alpha-Li3Fe2(PO4)3 by HSE -> calculated lowest direct bandgap 3.97 eV
zuktamrurite (FeP2) by HSE -> calculated lowest direct bandgap 2.05 eV, calculated electronic band gap E_g with SOC included 1.55 eV [experiment: band gap 0.37 eV]
BaSrAuSb [F-43m, No. 216] by HSE -> calculated lowest direct bandgap 1.34 eV, calculated electronic band gap E_g with SOC included 0.86 eV, calculated min. direct gap (incl. SOC) 1.05 eV
Ba2HgWO6 [C2/m, No. 12] by r²SCAN -> calculated lowest direct bandgap 2.83 eV, calculated electronic band gap E_g with SOC included 2.25 eV
K2NaRhH6 [P-3m1, No. 164] by HSE -> calculated lowest direct bandgap 4.47 eV, calculated electronic band gap E_g with SOC included 4.33 eV, calculated min. direct gap (incl. SOC) 4.36 eV
HfRhBi [F-43m] by r²SCAN -> calculated lowest direct bandgap 0.52 eV, calculated electronic band gap E_g with SOC included 0.54 eV
Li4PtGaO6 [C2, No. 5] by HSE -> calculated lowest direct bandgap 0.33 eV
BiTa3(PO4)6 [R3, No. 146] by HSE -> calculated lowest direct bandgap 4.56 eV, calculated electronic band gap E_g with SOC included 4.45 eV, calculated min. direct gap (incl. SOC) 4.45 eV